Calculated properties

In experiments on AgInSe2 (chalcopyrite, I-42d), the band gap is 1.23 eV (100 K, optical absorption). Within HSE, silver indium diselenide (C2/m) is found to have a theoretical bandgap energy of 0.96 eV. Co3N (P6322) (-0.75% biaxial strain in the (11-20) plane) was studied in GGA-PBEsol, where its theoretical bandgap energy equals 0.00 eV. Experiment gives unstrained CdSnP2 (chalcopyrite, I-42d) a band gap of 1.17 eV. Within DD-RSH-CAM, chalcopyrite cadmium tin phosphide ([001], [100] shear strain component = +2.25%) is found to have a theoretical bandgap energy of 1.08 eV. Within HSE, Mg₂PbGePAs₃ (P1) (in the unit cell of Mg₂SnPbPAs₃) is found to have a theoretical bandgap energy of 0.84 eV. Within rMGGAC, intermetallic WFeIrRh (I-4m2) is found to have a theoretical bandgap energy of 0.00 eV. lithium hafnium nitride (LiHf₂N₃) (P-3m1) was studied in r²SCAN, where its theoretical bandgap energy equals 2.32 eV. Mg₂SeTe (R-3m) was studied in LAK, where its theoretical bandgap energy equals 1.02 eV. Within HSE, tungsten digermanide (Fddd) is found to have a theoretical bandgap energy of 0.00 eV. Within r²SCAN, intermetallic WAu₅ (Cmmm) is found to have a theoretical bandgap energy of 0.00 eV. Within mBJ, scandium indium aluminum nitride (ScInAl₂N₄) (P2/m) is found to have a theoretical bandgap energy of 2.66 eV. Within HSE, cesium rubidium potassium iodide (CsRbK₂I₄) (P2/m) (at 2 GPa) is found to have a theoretical bandgap energy of 5.15 eV. cesium hafnium nitride (CsHf₂N₃) (P-3m1) was studied in HSE, where its theoretical bandgap energy equals 2.02 eV.